First-principles data

[DFT-PBEsol] cubic Fe3 Si1 (space group Pm3̄m, cubic): enthalpy of formation = -0.30 eV atom⁻¹ [expt.: Fe3 Si1 (Fm-3m): formation enthalpy = -0.2083 eV/atom (298 K, calorimetry by Körber and Oelsen)]
[MACE-MPA-0 (machine-learned potential)] Ru4Ni4Ge3Si5 (space group Pm): enthalpy of formation = -0.44 eV atom⁻¹
[SCAN] MoReSe4 (space group P-6m2) (remark: doubtful: it includes the strain energy of another functional's geometry): enthalpy of formation = -0.35 eV atom⁻¹
[PET-MAD-S 1.6 (machine-learned potential)] Hf3WSi2 (space group C2): enthalpy of formation = -0.61 eV atom⁻¹
[DFT-PBEsol] hexagonal K5 Na1 Se3 (space group P6̄2m, hexagonal): enthalpy of formation = -0.91 eV atom⁻¹
[MACE-MPA-0 (machine-learned potential)] orthorhombic Cu1 In1 S1 Se1 (space group Pmm2, orthorhombic): enthalpy of formation = -0.47 eV atom⁻¹
[DFT-r2SCAN] tetragonal O4 Ru1 Ti1 (space group P4̄2₁m, tetragonal): enthalpy of formation = -2.19 eV atom⁻¹
[MACE-MPA-0 (machine-learned potential)] tetragonal Bi1 Hf2 K1 O6 (space group I4̄2m, tetragonal): enthalpy of formation = -2.81 eV atom⁻¹